First-principles data

When Mo2ZrS3Te3 (space group P3m1) (on the lattice of Hf2ZrS3Te3) is calculated with DFT (LDA), the total magnetic moment per atom is 0.0 Bohr magnetons per atom.
We ran DFT (LDA) on L21 SnCo2Mn and found that its total magnetic moment per atom is 1.3 Bohr magnetons per atom. Measurements on it find a saturation moment per atom of 1.27 μB (saturation magnetisation).